Simulation summary

We ran PBEsol+DMFT on Ti6AgSn2 [P-62m, No. 189] and found that its calculated VBM–CBM gap is 0.00 eV.
When InCl2Br [Cm, No. 8] is calculated with HSE06+D3, the volumetric mass density is 3.730 g/cm^3, the mean distance to the closest neighbouring atom is 2.568 angstrom, the a-axis lattice constant is 6.614 angstrom, the cell length b is 11.31 angstrom, the c lattice constant is 6.677 angstrom and the lattice parameter β (conventional cell) is 108.7 degrees.
When CdMnCr4Se8 [F-43m, No. 216] is calculated with hybrid DFT (HSE06), the net spin moment is 1.21 Bohr magnetons per atom.
When MgIr2Ga [P4/mmm, No. 123] (+1.5% (100) biaxial strain) is calculated with r2SCAN+rVV10, the density of states within about 0.2 eV of the Fermi energy is 0.256 states/eV per atom, the mean Fermi speed is 9.404 10⁵ m/s, the elastic strain energy is 7.350 meV per atom and the mean in-plane normal stress in the tension-positive convention is 5.539 GPa.
When RbTlCuAuI4 [C2, No. 5] (uniaxial [100] strain of +0.5%) is calculated with DFT-PBEsol, the softest optical mode frequency at q = 0 (negative if unstable) is 19.45 cm^-1.
When Ir4Ni [R-3m, No. 166] (-1% (0001) biaxial strain) is calculated with DFT-PBEsol, the softest optical mode frequency at q = 0 (negative if unstable) is 69.47 cm^-1.
When AlB3AsSb3 [Pmm2, No. 25] is calculated with PET-OMAD-S (machine-learned potential), the heat of formation is 0.26 eV per atom.
We ran rev-vdW-DF2 on NbWSiC3 [P3m1, No. 156] and found that its density of states within about 0.2 eV of the Fermi energy is 0.445 states/eV per atom.
When Ti4TaV3Mn2 [Amm2] is calculated with DFT (r2SCAN), the distance from vanadium to the furthest atom in its first coordination sphere is 3.298 angstrom.
We ran WC on LaInTe [P4/nmm] and found that its calculated VBM–CBM gap is 0.00 eV.
When In4NP2As [R3m, No. 160] (pressure: 6 GPa) is calculated with DFT (LDA), the density of states within about 0.2 eV of the Fermi energy is 0.081 states/eV per atom.
We ran DFT-PBEsol on Hf2MoPd [Fm-3m, No. 225] and found that its volume is 17.4 Å³/atom.
When CsNa2RhCl6 [R-3, No. 148] is calculated with DFT (LDA), the volume is 28.2 Å³/atom.
When TiTaNb2N4 [P4mm, No. 99] is calculated with PET-OMat-S (machine-learned potential) (remark: without LO-TO splitting), the highest Γ-point phonon frequency is 585 cm^-1.
We ran DFT-PBEsol on defect chalcopyrite CdIn2Te4 and found that its softest optical mode frequency at q = 0 (negative if unstable) is 45.20 cm^-1, its lattice thermal conductivity (κxx + κyy + κzz)/3 at 300 K is 1.975 W/m·K, its phonon thermal conductivity κph in the plane normal to c at 300 K is 1.868 W/m·K, its lattice thermal conductivity parallel to c (300 K) is 2.187 W/m·K and its isotopically pure lattice thermal conductivity κ_pure at 300 K, averaged over x, y and z is 1.995 W/m·K. When CdIn2Te4 (I-4) is measured, the thermal conductivity is 1.2 W/(m K) (300 K).
We ran PET-OMat-S (machine-learned potential) on InTi2Mo [P4/mmm, No. 123] (remark: without LO-TO splitting) and found that its highest Γ-point phonon frequency is 280 cm^-1.
When Sr8RuPt3 [Pm-3m, No. 221] is calculated with DFT (r2SCAN), the density of states within about 0.4 eV of the Fermi energy is 0.709 states/eV per atom, the VRH shear modulus G is 14.39 GPa, the Young's modulus E in the Hill approximation is 38.02 GPa, the elastic tensor component C11 is 83.02 GPa, the elastic tensor component C12 is 11.70 GPa and the elastic tensor component C44 is 7.00 GPa.
We ran r2SCAN+SOC on Ta2GeC [P63/mmc] and found that its volume is 14.1 Å³/atom.
We ran PET-OMat-S (machine-learned potential) on Li3RhO4 [Cmmm] and found that its volume is 9.0 Å³/atom.
When YRhNiB2C [I-4m2] is calculated with DFT (r2SCAN), the ρλ product along [001] is 19.02 10⁻¹⁶ Ω m².
We ran hybrid DFT (HSE06) on In3Al3Sb2As4 [P3m1, No. 156] and found that its a-axis lattice constant is 4.285 angstrom, its c lattice constant is 20.95 angstrom, its volumetric mass density is 4.828 g/cm^3, its mean distance to the closest neighbouring atom is 2.570 angstrom, its shortest Al nearest-neighbour distance is 2.452 angstrom and its distance from aluminum to the furthest atom in its first coordination sphere is 2.664 angstrom.
We ran DFT (r2SCAN) on KCl2 [I4/mmm, No. 139] and found that its volumetric mass density is 1.877 g/cm^3, its mean distance to the closest neighbouring atom is 2.674 angstrom, its a-axis lattice constant is 4.333 angstrom, its c lattice constant is 20.73 angstrom and its average distance from the K site to its 9 nearest neighbors is 3.430 angstrom.
When MnNb2Rh3 [P4/mmm, No. 123] is calculated with SevenNet-l3i5 (machine-learned potential) (remark: not the ground state; doubtful: it relaxed to a cell whose proportions differ from the given one's by over 8%; without LO-TO splitting), the highest Γ-point phonon frequency is 248 cm^-1.
When KMg4SbBi2 [P4/mmm, No. 123] (uniaxial [001] strain of +1.6%) is calculated with LAK, the volume is 32.7 Å³/atom.
We ran MACE-MPA-0 (machine-learned potential) on CeCuOSe [P4/nmm] and found that its VRH shear modulus G is 30.37 GPa, its Young's modulus E in the Hill approximation is 79.89 GPa, its elastic tensor component C11 is 139.8 GPa, its elastic tensor component C12 is 44.96 GPa, its elastic tensor component C13 is 52.10 GPa and its elastic tensor component C33 is 85.45 GPa.
We ran DFT (r2SCAN) on SrAg5Cd [I-4m2] (on the lattice of SrAg5In) and found that its phonon-limited basal-plane resistivity at 300 K is 11.06 μΩ·cm, its phonon-induced electrical resistivity in the c direction at 300 K is 14.63 μΩ·cm, its electron-phonon interaction constant lambda is 0.307 and its 300 K electron mean free path is 14.24 nm.
We ran DFT (LDA) on chalcopyrite CuGaS2 [I-42d, No. 122] and found that its heat of formation is -0.70 eV per atom.
We ran MACE-MPA-0 (machine-learned potential) on AuAlO2 [Pna2_1, No. 33] and found that its heat of formation is -1.83 eV per atom.
We ran optB86b-vdW on TaRh2Cu [Fm-3m, No. 225] and found that its heat of formation is -0.44 eV per atom.
We ran DFT (r2SCAN) on V4NbC4 [I4/m, No. 87] and found that its softest optical mode frequency at q = 0 (negative if unstable) is 147.3 cm^-1.
We ran vdW-DF2 on SnZnSe2 [P6_3mc, No. 186] and found that its heat of formation is -0.49 eV per atom.
We ran DFT-PBEsol on Rb2NaNbSe4 [I-42m] and found that its volume is 31.0 Å³/atom.